Simulation summary

alpha-Zr (space group P63/mmc) (at 6 GPa) was studied in DFT (r2SCAN), where its resistivity times mean free path, ρλ (in the basal plane) equals 16.14 10⁻¹⁶ Ω m² and its resistivity times mean free path, ρλ (along c) equals 10.52 10⁻¹⁶ Ω m². sphalerite-type cadmium(II) selenide (P = 3 GPa) was studied in PET-OMat-S (machine-learned potential), where its volume equals 28.2 Å³ per atom. In experiments on CdSe (P63mc) at ambient pressure, the volume is 28.05 Å³/atom (diffraction). rock salt zirconium(III) nitride (biaxially strained by -3% in the (001) plane) was studied in DFT (r2SCAN), where its phonon-limited resistivity at 300 K equals 12.6 μΩ cm. Experiment gives unstrained ZrN (Fm-3m) a resistivity of 21.1 μΩ cm (298 K). Mg3PbS4 (space group Pm-3m) was studied in DFT (LDA) (remark: doubtful: it includes the strain energy of another functional's geometry), where its formation energy equals -1.20 eV per atom.